DFT results

crystal; symmetry; system; theory; volume [Å3/atom]; measured
trigonal SbSBr; P3m1; -; HSE06+D3; 28.7; SbSBr (Pnma): volume 26.18 Å³/atom (diffraction)
orthorhombic Zn4SnS3Se2; Imm2; -; HSE; 23.5; -
hexagonal Li3N; P6/mmm; -1% (0001) biaxial strain; r2SCAN+D4; 10.6; unstrained Li3N (P6/mmm): volume 11.36 Å³/atom (diffraction)
orthorhombic Nb7Ta; Immm; -; r²SCAN; 18.0; -
monoclinic InAgTeSe; Cc; P1-type order, 67% pairs of dissimilar atoms; r²SCAN; 30.9; -
rhombohedral Ni3CoSi4; R3; -; r²SCAN; 10.9; -
tetragonal IrAl2; I41/amd; -; GGA-PBEsol; 15.4; -
rhombohedral Zn3Hg2SSe4; R3m; -; r²SCAN; 24.7; -
Heusler AlCo2Nb; -; under 2 GPa pressure; r²SCAN; 13.0; -
trigonal Sn4TeS7; P3m1; +3% (0001) biaxial strain; r2SCAN+D3(BJ); 25.2; -
Cu3NbO4; I-42m; -; HSE; 12.8; -
Hf2S; P63/mmc; -; GGA-PBEsol; 18.9; -